DFT-PBE run on trigonal lithium niobate, P = 1.5 GPa finished: volume = 10.8 Å³ per atom; vs observed: LiNbO3 (R3c) at ambient pressure: volume 10.55 Å³/atom (diffraction)